Calculations on TaTi$_{5}$Fe$_{4}$Cu$_{2}$ in I4/mmm with PBEsol (remark: doubtful: the average over energy may be far from the value at the Fermi level itself, and can even change the other way) yield a density of states within about 0.4 eV of the Fermi level of 0.916 states/eV per atom.
With rev-vdW-DF2, we obtain for V2Pt3S4Se6 in P3m1 (-0.75% biaxial strain in the (0001) plane) a density of states within about 0.4 eV of the Fermi level of 0.481 states/eV per atom, a spin polarisation near the Fermi level of 62.86 %, a largest spin moment on one atom of 1.296 μB, an energy relative to the unstrained cell of 0.785 meV/atom and a mean in-plane stress, positive in tension of -0.917 GPa.
Calculations on Cu$_{2}$CdSnTe$_{4}$ in Aem2 with LDA yield a density of states within about 0.4 eV of the Fermi level of 0.336 states/eV per atom.
Calculations on BaVNiAs$_{2}$ in I$\bar{4}$m2 (two-up, one-down spin sequence) with r2SCAN yield a density of states within about 0.4 eV of the Fermi level of 0.470 states/eV per atom, a spin polarisation near the Fermi level of 13.41 %, a largest spin moment on one atom of 1.604 μB and an energy relative to the parallel start of -0.140 meV per V atom.
Calculations on Sc3Hf2ZrRu3Ir3 in Imm2 (-2.25% biaxial strain in the (010) plane, other dimensions held) with r2SCAN yield a density of states within about 0.4 eV of the Fermi level of 0.265 states/eV per atom, an energy relative to the unstrained cell of 25.01 meV/atom and a mean in-plane stress, positive in tension of -11.20 GPa.
Calculations on Ag$_{2}$CuInS$_{4}$ in C2 with PBEsol yield a density of states within about 0.4 eV of the Fermi level of 0.609 states/eV per atom.
Calculations on InBi4Se7 in P-3m1 (-2% biaxial strain in the (0001) plane) with LDA (remark: doubtful: the average over energy may be far from the value at the Fermi level itself, and can even change the other way) yield a density of states within about 0.4 eV of the Fermi level of 0.233 states/eV per atom.
With r2SCAN, we obtain for Pb$_{3}$V$_{2}$O$_{7}$ in I4/mmm a density of states within about 0.4 eV of the Fermi level of 0.330 states/eV per atom, a spin polarisation near the Fermi level of 98.48 % and a largest spin moment on one atom of 1.048 μB.
With PBEsol, we obtain for CrAu$_{5}$ in C2/m a density of states within about 0.4 eV of the Fermi level of 0.436 states/eV per atom and a largest spin moment on one atom of 3.527 μB.
With PBEsol, we obtain for USb2 in P4/nmm (+1.5% uniaxial strain along [100], other dimensions held) a density of states within about 0.4 eV of the Fermi level of 2.175 states/eV per atom, a largest spin moment on one atom of 1.849 μB, an energy relative to the unstrained cell of 2.350 meV/atom and a uniaxial stress, positive in tension of 1.814 GPa. Measurements on unstrained USb2 (P4/nmm) find an ordered moment of 1.9 μB (single crystal, for U, elastic neutron scattering).
Calculations on Sc$_{3}$As$_{2}$Se in P6$_{3}$/mmc with vdW-DF-cx yield a density of states within about 0.4 eV of the Fermi level of 0.324 states/eV per atom.
Calculations on FeTl$_{12}$ in Im$\bar{3}$ with PBEsol yield a density of states within about 0.4 eV of the Fermi level of 0.661 states/eV per atom, a spin polarisation near the Fermi level of -32.36 % and a largest spin moment on one atom of 2.887 μB.
Calculations on FeIr$_{2}$Al$_{4}$ in P4$_{2}$/mmc with BLYP yield a density of states within about 0.4 eV of the Fermi level of 0.339 states/eV per atom.
With PBEsol, we obtain for In$_{3}$Bi$_{3}$Se$_{7}$S in R3m (biaxial ε$_{∥}$ = +0.75%, (11$\bar{2}$0) plane) a density of states within about 0.4 eV of the Fermi level of 0.249 states/eV per atom, an energy relative to the unstrained cell of 0.401 meV/atom and a mean in-plane stress, positive in tension of 0.330 GPa.
With PBEsol, we obtain for CuGeP$_{2}$ in Cm a density of states within about 0.4 eV of the Fermi level of 0.308 states/eV per atom and an energy relative to the I-42d order of 15.71 meV/atom.
With LDA, we obtain for ScPtCo$_{2}$ in P4/mmm (AFM ↑↓↑↓) a density of states within about 0.4 eV of the Fermi level of 1.427 states/eV per atom, a largest spin moment on one atom of 0.502 μB and an energy relative to the parallel start of 11.58 meV per Co atom.